As measured, bulk SiO2 (P42/mnm) has an optical gap of 8.75 eV (single crystal, 290 K, optical absorption threshold). Within DFT-PBEsol, α-quartz SiO2(0001) (10.9 Å thin film) is found to have a computed smallest direct gap of 3.821 eV.